First-principles data

Q: What does GGA-PBEsol give for Pt2CoNi [C2/m]?
A: The volume per atom is 13.0 Å3/atom.

Task: estimate the MS-B86bl result for Ti2ZnPb [P4/mmm].
Answer: volume per atom 17.8 Å3/atom

Q: What does PET-MAD-S 1.6 (machine-learned potential) give for ordered Mg<sub>0.75</sub>Hg<sub>0.25</sub>O [C2/m]?
A: The bulk modulus B is 137 GPa.

Task: estimate the rVV10 result for VPt<sub>2</sub>S<sub>3</sub>Se<sub>3</sub> [P3m1].
Answer: unit-cell edge length a 3.626 Å, unit-cell parameter c 16.09 Å, ρ 7.015 g/cm3 and mean NN distance 2.487 Å

Task: estimate the HSE06 result for NaPN<sub>2</sub> [Fd-3m].
Answer: volume per atom 12.3 Å3/atom
Measurements on NaPN2 (I-42d) find a volume of 10.78 Å³/atom (diffraction).

Task: estimate the r²SCAN result for Y2ScGaN4 [R3m].
Answer: volume per atom 12.5 Å3/atom

Q: What does GGA-PBEsol give for Sc<sub>3</sub>NiAu<sub>2</sub> [P4/mmm]?
A: The softest optical mode frequency at q = 0 (negative if unstable) is 54.43 cm⁻¹.

Q: What does LDA give for ordered Cd0.5Hg0.5MnTe2 [P3m1, trigonal] (remark: not the ground state)?
A: The net magnetic moment μ is 1.25 μB/atom.

Task: estimate the PBEsol+DMFT result for CrRh<sub>3</sub> [Pm-3m].
Answer: largest long-lived d-shell local moment in the paramagnetic state 1.959 μ_B, largest unscreened (instantaneous) d-shell local moment 2.814 μ_B and m*/m<sub>band</sub> 2.859

Task: estimate the HSE06 result for RbTlSe [R3m].
Answer: computed direct band gap 2.257 eV, directional harmonic mean hole mass ⟨1/m<sub>h</sub>*⟩⁻¹ 0.914 mₑ, VRH shear modulus G 6.14 GPa, aggregate Young's modulus Y (VRH) 15.96 GPa, elastic stiffness c11 19.80 GPa and elastic stiffness c12 7.75 GPa

Task: estimate the r²SCAN result for In3Ga2AsBi4 [R3m].
Answer: volume per atom 33.8 Å3/atom

Task: estimate the GGA-PBEsol result for LaAgOSe [P4/nmm] ([001] axis strained uniaxially by +1%).
Answer: softest optical mode frequency at q = 0 (negative if unstable) 44.92 cm⁻¹

Q: What does GW (G₀W₀@PBE) give for half-Heusler YNiBi [F-43m] (at 8 GPa)?
A: The computed direct band gap is 1.576 eV.

Q: What does r²SCAN give for chalcopyrite AgAlSe2 [I-42d] (+2% uniaxial strain along [001])?
A: The softest optical mode frequency at q = 0 (negative if unstable) is 29.00 cm⁻¹, the mean electronic dielectric constant ε<sub>∞</sub> is 6.106 and the static refractive index n(0) averaged over directions is 2.471.
When unstrained AgAlSe2 (chalcopyrite, I-42d) is measured, the refractive index is 2.47.

Task: estimate the optB86b-vdW result for Ni3CuAl2 [P4/mmm].
Answer: volume per atom 11.6 Å3/atom

Q: What does r²SCAN give for NaRb<sub>2</sub>TlF<sub>6</sub> [R-3] (-1.5% equibiaxial strain in (0001))?
A: The softest optical mode frequency at q = 0 (negative if unstable) is -35.72 cm⁻¹, the mean electronic dielectric constant ε<sub>∞</sub> is 2.204, the static refractive index n(0) averaged over directions is 1.485 and the birefringence (n<sub>e</sub> − n<sub>o</sub>) is 0.002.